{"compound": "Ni2GeSi", "space_group": "P21/m", "system": "+2.4% uniaxial strain along [100], other dimensions held", "method": "GGA-PBEsol", "remark": "doubtful", "energy relative to the unstrained cell [meV/atom]": 6.026}
{"compound": "TaW₃CN₃", "space_group": "Cm", "method": "GGA-PBEsol", "volume [Å³/atom]": 12.2}
{"compound": "zirconium nitride chloride", "system": "atomically thin sheet, uniaxial strain ε_yy = +1.5%, y in-plane and ⊥ shortest lattice vector", "method": "r²SCAN", "electron affinity [eV]": 4.76}
{"compound": "SrPbTi₂O₆", "space_group": "P4/mmm", "system": "12 GPa", "method": "GGA-PBE", "calculated smallest direct gap [eV]": 2.163}
{"compound": "T1-phase sodium niobate", "space_group": "Cmcm", "method": "GGA-PBE", "remark": "doubtful: it includes the strain energy of another functional's geometry", "formation energy [eV/atom]": -2.46, "measured": "NaNbO3 (Pbcm): formation enthalpy = -1315.9 kJ/mol (298 K)"}
{"compound": "AlB₄N₅", "space_group": "R3m", "method": "GGA-PBE", "hole mass (harmonic mean over directions) [m_e]": 0.987}
{"compound": "ordered MgTi₀.₅Hf₀.₅O₃", "space_group": "R3", "method": "GGA-PBEsol", "bulk modulus [GPa]": 163}
{"compound": "ordered PbS₀.₃₇₅Se₀.₃₇₅Te₀.₂₅", "space_group": "Pm", "method": "LDA", "remark": "doubtful: it includes the strain energy of another functional's geometry", "formation energy [eV/atom]": -0.46}
{"compound": "antifluorite potassium oxide", "space_group": "Fm-3m", "system": "uniaxial strain ∥ [111]: +1.6%", "method": "PBE0@PBE", "calculated smallest direct gap [eV]": 4.537}
{"compound": "YMn3Nb3Ge6", "space_group": "P6mm", "system": "+0.8% biaxial strain in the (0001) plane", "method": "GGA-PBEsol", "magnetic moment [μB/atom]": 0.45}
{"compound": "Nb₆PtAl", "space_group": "Pm-3", "method": "GGA-PBEsol", "density [g/cm³]": 9.579, "mean distance to the nearest neighbour [Å]": 2.621, "lattice constant a [Å]": 5.131, "mean distance from the Nb site to its 14 nearest neighbours [Å]": 2.982}
{"compound": "GaIn₂BP₄", "space_group": "Pm", "method": "GGA-PBEsol", "calculated smallest direct gap [eV]": 0.180}
{"compound": "BaFCl", "space_group": "P4/nmm", "system": "at the lattice parameters of PbFCl", "method": "r²SCAN", "electron effective mass [m_e]": 0.50}
{"compound": "silica", "space_group": "P6₄22", "system": "+1.5% equibiaxial strain in (0001)", "method": "non-SCC DFTB (tight binding)", "remark": "without LO-TO splitting", "highest zone-center phonon [cm-1]": 1197, "measured": "unstrained SiO2 (P42/mnm): highest zone-centre phonon = 966.2 cm⁻¹ (Raman)"}
{"compound": "ordered Ba₀.₅Sr₀.₅ZrO₃", "space_group": "Amm2", "method": "GGA-PBEsol", "remark": "without LO-TO splitting", "highest zone-center phonon [cm-1]": 752}
{"compound": "Ga₃P₂As", "space_group": "P3m1", "method": "GGA-PBEsol", "remark": "without LO-TO splitting", "highest zone-center phonon [cm-1]": 366}
{"compound": "Sr2TiZrO6", "space_group": "P4/mmm", "method": "LDA", "remark": "doubtful: it includes the strain energy of another functional's geometry", "formation energy [eV/atom]": -3.56}
{"compound": "PbSiBi2", "space_group": "R3m", "method": "LDA", "formation energy [eV/atom]": 0.37}
{"compound": "ordered Ge₀.₅Sn₀.₅Se₂", "system": "atomically thin sheet, +2.4% in-plane biaxial strain", "method": "HSE06", "calculated band gap [eV]": 1.05}
{"compound": "NiAs₂O₆", "space_group": "P-31m", "method": "GGA-PBEsol", "calculated band gap [eV]": 0.99}
{"compound": "KScHf2O6", "space_group": "Amm2", "method": "r²SCAN", "formation energy [eV/atom]": -3.45}
{"compound": "cubic lead titanate", "system": "4 GPa", "method": "HSEsol", "calculated band gap [eV]": 2.68}
{"compound": "half-Heusler TiNiSi", "system": "-1.2% equibiaxial strain in (110)", "method": "GGA-PBE", "lowest optical phonon at the zone centre (negative if imaginary) [cm⁻¹]": 295.9}
{"compound": "rock-salt titanium carbide", "space_group": "Fm-3m", "method": "r²SCAN", "remark": "without LO-TO splitting", "highest zone-center phonon [cm-1]": 510}
{"compound": "Cu₃ZnO₄", "space_group": "Pmm2", "method": "GGA-PBEsol", "density [g/cm³]": 6.211, "mean distance to the nearest neighbour [Å]": 1.965, "lattice constant a [Å]": 3.753, "lattice constant b [Å]": 3.992, "lattice constant c [Å]": 5.711, "mean distance from the Cu site to its 5 nearest neighbours [Å]": 2.046}
{"compound": "Mg₂PbSn₂S₅", "space_group": "I4/mmm", "system": "+2% equibiaxial strain in (001)", "method": "PET-OMat-S (machine-learned potential)", "volume [Å³/atom]": 23.8}
{"compound": "CsRbAg4I6", "space_group": "Amm2", "system": "-1.2% uniaxial strain along [010]", "method": "GGA-PBEsol", "volume [Å³/atom]": 37.7}
{"compound": "SnC₂O₆", "space_group": "C222", "method": "LDA", "volume [Å³/atom]": 10.0}
{"compound": "ScGa₂BN₄", "space_group": "P3m1", "method": "r2SCAN+SOC", "formation energy [eV/atom]": -0.74}
{"compound": "CuIn5Se8", "space_group": "F-43m", "method": "r²SCAN", "lattice constant a [Å]": 11.27, "density [g/cm³]": 5.898, "mean distance to the nearest neighbour [Å]": 2.596}
{"compound": "InGaAsN", "space_group": "I2₁2₁2₁", "method": "SevenNet-l3i5 (machine-learned potential)", "shear modulus (Hill average) [GPa]": 25.79, "Young's modulus (Hill average) [GPa]": 69.10}
{"compound": "silver tantalate", "space_group": "R-3c", "method": "LAK", "volume [Å³/atom]": 12.5, "measured": "AgTaO3 (R3c): volume = 12.10 Å³/atom (diffraction)"}